{"compound": "Ni2CoAuSe8", "space_group": "C2/m", "method": "r²SCAN", "volume [Å³ per atom]": 19.5}
{"compound": "In4Bi", "space_group": "P-3m1", "method": "MACE-MPA-0 (machine-learned potential)", "volume [Å³ per atom]": 28.8}
{"compound": "Hf3PtSe8", "space_group": "P1", "method": "SevenNet-l3i5+D3(BJ) (machine-learned potential)", "volume [Å³ per atom]": 23.1}
{"compound": "BaAgInGa2", "space_group": "Imm2", "method": "r²SCAN", "volume [Å³ per atom]": 24.6}
{"compound": "EuHCl", "space_group": "P4/nmm", "system": "-0.5% uniaxial strain along [110]", "method": "r²SCAN", "volume [Å³ per atom]": 18.6}
{"compound": "NaHg2GaS4", "space_group": "Fmm2", "method": "GGA-PBEsol", "volume [Å³ per atom]": 24.1}
{"compound": "In7GaSe4S4", "space_group": "P3m1", "method": "PET-OMat-S+D3(BJ) (machine-learned potential)", "volume [Å³ per atom]": 27.2}
{"compound": "PuCoC2", "space_group": "Amm2", "system": "+0.75% biaxial strain in the (001) plane", "method": "vdW-DF2", "volume [Å³ per atom]": 13.6}
{"compound": "YSc2AlN4", "space_group": "Cm", "method": "PET-OMat-S (machine-learned potential)", "volume [Å³ per atom]": 11.7}
{"compound": "RbKAg2Cl6", "space_group": "P-1", "system": "at 4 GPa", "method": "GGA-PBEsol", "volume [Å³ per atom]": 23.0}
{"compound": "NbAu5", "space_group": "Cmmm", "system": "+2% biaxial strain in the (001) plane", "method": "HSE", "volume [Å³ per atom]": 17.7}
{"compound": "AgSb2F12", "space_group": "P-1", "method": "r²SCAN+D3(BJ)", "volume [Å³ per atom]": 14.1, "observed": "volume = 14.65 Å³/atom (diffraction)"}
{"compound": "Pb2ZrSnO6", "space_group": "Pm", "system": "+1.5% biaxial strain in the (001) plane", "method": "GGA-PBEsol", "volume [Å³ per atom]": 14.4}
{"compound": "Rb4AuI2Cl", "space_group": "Imma", "method": "GGA-PBEsol", "volume [Å³ per atom]": 43.3}
{"compound": "BaIrIn2", "space_group": "Cmcm", "system": "at 2 GPa", "method": "MACE-MPA-0 (machine-learned potential)", "volume [Å³ per atom]": 25.8, "observed": "BaIrIn2 (Cmcm) at ambient pressure: volume = 25.71 Å³/atom (diffraction)"}
{"compound": "LaCu2Ga", "space_group": "P63/mmc", "method": "AM05", "volume [Å³ per atom]": 18.9}
{"compound": "HgZn4S2Te3", "space_group": "Cm", "system": "-2.25% biaxial strain in the (001) plane", "method": "CHGNet 0.3.0+D3(BJ) (machine-learned potential)", "volume [Å³ per atom]": 25.5}
{"compound": "Ti2MoPt", "space_group": "P4/mmm", "method": "MACE-MPA-0 (machine-learned potential)", "volume [Å³ per atom]": 15.8}
{"compound": "Nb3GaN", "space_group": "Cmcm", "system": "-0.8% biaxial strain in the (001) plane", "method": "r²SCAN", "volume [Å³ per atom]": 14.4}
{"compound": "Ga2AlAs2Sb", "space_group": "P3m1", "method": "WC", "volume [Å³ per atom]": 24.9}
{"compound": "W5Mo", "space_group": "C2/m", "system": "+2.4% biaxial strain in the (100) plane", "method": "r²SCAN", "volume [Å³ per atom]": 16.4}
{"compound": "Li3AgCl4", "space_group": "R3m", "method": "r²SCAN-L", "volume [Å³ per atom]": 21.3}
{"compound": "In2Te", "space_group": "Fmm2", "method": "GGA-PBEsol", "volume [Å³ per atom]": 29.4}
{"compound": "Mn2TiS4", "space_group": "Cm", "system": "-1.6% biaxial strain in the (001) plane", "method": "PET-OMat-S (machine-learned potential)", "volume [Å³ per atom]": 15.3}
{"compound": "HfGeS4", "space_group": "I41/a", "method": "SevenNet-l3i5 (machine-learned potential)", "volume [Å³ per atom]": 19.7}
{"compound": "CuCl2", "space_group": "P21/c", "method": "r²SCAN+rVV10", "volume [Å³ per atom]": 20.5, "observed": "CuCl2 (C2/m): volume = 21.92 Å³/atom (diffraction)"}
{"compound": "KInSe2", "space_group": "I-42d", "method": "PET-MAD-S 1.6+D3(BJ) (machine-learned potential)", "volume [Å³ per atom]": 31.6, "observed": "KInSe2 (C2/c): volume = 31.17 Å³/atom (diffraction)"}
{"compound": "Sn2CrTe6", "space_group": "C2/m", "method": "rev-vdW-DF2", "volume [Å³ per atom]": 29.6}
{"compound": "MgAg2SiTeSe3", "space_group": "Cc", "method": "r²SCAN", "volume [Å³ per atom]": 26.9}
{"compound": "Pb4Cu4TeSSe4", "space_group": "P-1", "method": "r²SCAN", "volume [Å³ per atom]": 23.8}
{"compound": "Na3Mg4Y", "space_group": "P4/mmm", "method": "PBEsol+U", "volume [Å³ per atom]": 27.6}
{"compound": "Li2InICl2", "space_group": "I-42m", "method": "GGA-PBEsol", "volume [Å³ per atom]": 25.7}